First-principles data

Crystal; Symmetry; Case; Method; Remark; Calculated direct band gap [eV]; observed
Al2Se3; C2/m; -; HSE06@PBE; -; 1.637; Al2Se3 (wurtzite, P63mc): band gap = 3.1 eV (298 K)
Mg3ZnO4; P4/mmm; at 10 GPa; WC; -; 3.981; -
In4Al2P3As3; Cm; -; PBEsol; -; 0.688; -
Sr2TiSnO6; P4mm; -; r2SCANh; -; 4.665; -
GaAl2N3; P63mc; -; AM05; -; 3.240; GaAl2N3 (alloy, P63mc): band gap = 4.87 eV (film, optical transmittance and reflectance)
ZB indium monophosphide; -; -; GW (G0W0 from LDA); -; 1.386; band gap = 1.35 eV (sphalerite, at Γ)
Al2B3N3P2; Cm; at p = 20 GPa; HSE03; -; 1.995; -
Bi3InTe6; -; two-dimensional crystal; LDA; -; 0.989; -
BiTeF; P63mc; -; HSE06; -; 1.764; -
MoSeTe; P63mc; at p = 4 GPa; rev-vdW-DF2; -; 1.238; -
NaLiNb2O6; R3; -; HSE06@PBE; -; 5.167; -
tetragonal lanthanum oxide chloride; -; -; HSE06@PBE; -; 6.389; -
2H-aluminum monophosphide; -; -; GW (G0W0 from PBE); -; 3.330; AlP (phase not stated): smallest direct gap = 3.62 eV (77 K)
Ca4HfN4; P-1; -1% equibiaxial strain in (100); PBEsol; -; 1.332; -
BaCd2P2; P-3m1; -0.5% equibiaxial strain in (11-20); PBE0; -; 1.926; unstrained BaCd2P2 (P-3m1): band gap = 1.46 eV (powder, photoluminescence)
Cs2SnBr3I3; R3m; +2% equibiaxial strain in (11-20); LDA; -; 0.468; unstrained Cs2SnBr3I3 (cubic, Fm-3m): band gap = 1.43 eV
Pb3ZrTi2O9; P4mm; +0.8% uniaxial strain along [001]; PBE; -; 2.907; -
thallium arsenic selenide; R3m; -; PBE; -; 0.903; band gap = 1.3 eV
ZnSe; P63mc; on the lattice of MnSe; PBE; -; 0.812; unstrained ZnSe (wurtzite, P63mc): band gap = 2.83 eV (300 K)
YIn2BN4; Cm; at p = 6 GPa; AM05; -; 1.459; -
MgZnPI; -; two-dimensional crystal, +2% in-plane uniaxial strain perpendicular to the shortest lattice vector; HSE06@PBE; -; 1.876; -
Cs2TiCl6; Fm-3m; at 1.5 GPa; GW (G0W0 from PBEsol); -; 4.778; -
MgYGaSnN4; Pm; -; LDA; -; 1.044; -
Pb3SSe2; Immm; -; PBEsol; doubtful: the gap is so narrow that the bands may be crossed or inverted; 0.102; -
germanium(II) fluoride; Pnma; +0.75% equibiaxial strain in (001); LDA; -; 4.228; -
Li2BiAsF12; P-1; -; B3LYP; -; 5.035; -
copper zinc tin selenide; I-42m; +1.5% equibiaxial strain in (100); HSEsol; -; 0.332; unstrained Cu2ZnSnSe4 (I-4): band gap = 1.04 eV
barium metaantimonate; P-31m; +0.8% equibiaxial strain in (0001); PBE+D3(BJ); -; 3.053; -
CuCo4AlSe8; F-43m; -; PBEsol; -; 0.431; -
Pb5SSe2Te2; R3m; biaxially strained by +2.4% in the (0001) plane, cell otherwise fixed; PBEsol; -; 0.506; -
PbGeTi2O6; I4mm; -; GW (G0W0 from PBE); -; 3.700; -
vacancy-ordered double perovskite potassium hexachlorotitanate(IV); Fm-3m; +0.8% strain applied along the [110] axis; PBE; -; 2.117; -